Calculated properties

Zn2Hg2BeSe5 [No. 160] was studied in r²SCAN+rVV10, where its volume equals 23.8 Å³/atom.
Within AM05, SnFeBe4 [No. 216] is found to have a volume of 9.8 Å³/atom.
Ag2CaS2 [No. 164] (external pressure of 20 GPa) was studied in r2SCAN, where its volume equals 17.1 Å³/atom.
Within WC, Al2NbZr3C2 [No. 156] (-1% biaxial strain parallel to (0001)) is found to have a volume of 16.1 Å³/atom.
Sr4PbSnS6 [C2/m] was studied in PET-MAD-S 1.6 (machine-learned potential), where its volume equals 27.1 Å³/atom.
La2SrS2F4 [No. 139] was studied in PBEsol, where its volume equals 17.6 Å³/atom.
Within r2SCAN, In6PAs5 [No. 21] (+2% biaxial strain parallel to (100)) is found to have a volume of 28.5 Å³/atom.
WTaN2 [No. 187] was studied in PBEsol, where its volume equals 10.4 Å³/atom.
In2AgNi [No. 11] was studied in HSE06, where its volume equals 18.3 Å³/atom.
SnGe2SiO8 [No. 65] (+0.8% strain applied along the [010] axis) was studied in r2SCAN, where its volume equals 9.7 Å³/atom.
C6H4ClNO [P21] was studied in r²SCAN+D3(BJ), where its volume equals 11.5 Å³/atom.
Within PBEsol, Zn6CAs2 [P-31m] (at 10 GPa) is found to have a volume of 14.8 Å³/atom.
Within vdW-DF2, Al2Te3 (aluminum telluride) [No. 109] is found to have a volume of 38.8 Å³/atom.
La2SeO5 [No. 39] was studied in rVV10, where its volume equals 17.0 Å³/atom.
In4CoPd [No. 123] was studied in HSE12s+SOC (remark: doubtful: the run may have ended in a false, metastable or unconverged electronic or spin state), where its volume equals 21.5 Å³/atom.
Within PET-MAD-S 1.6+D3(BJ) (machine-learned potential), Sr2SnBr8 [C2/m] is found to have a volume of 32.9 Å³/atom.
Within PET-OMat-S (machine-learned potential), WScN3 [No. 161] is found to have a volume of 11.7 Å³/atom.
Within PBEsol, Cu2Na4I5Cl [No. 12] is found to have a volume of 27.9 Å³/atom.
Within PET-OMat-S (machine-learned potential), Pd9Co2Mn [No. 123] is found to have a volume of 14.6 Å³/atom.
As measured, Co2Zr (Fd-3m) has a volume of 13.89 Å³/atom (diffraction). Within EAM (force field), C15 Co2Zr [No. 227] is found to have a volume of 13.9 Å³/atom.
Within r2SCAN, Co3NiHf8 [No. 123] is found to have a volume of 17.8 Å³/atom.
NbBaS3 [No. 221] was studied in r²SCAN+SOC, where its volume equals 23.2 Å³/atom.
Within r2SCAN, Pb2RuTaO6 [P4/mmm] (+1% biaxial strain in the (110) plane) is found to have a volume of 13.1 Å³/atom.
2H-TaLiS2 [No. 194] (-1% strain applied along the [1-100] axis) was studied in r2SCAN, where its volume equals 15.6 Å³/atom.